Formula & Space group & Method & Volume [Å³/atom] & experiment \\
\hline
orthorhombic ordered TlTe0.5S1.5 & Pnma & r2SCAN+rVV10 & 27.2 & volume = 27.41 Å³/atom (293 K, diffraction) \\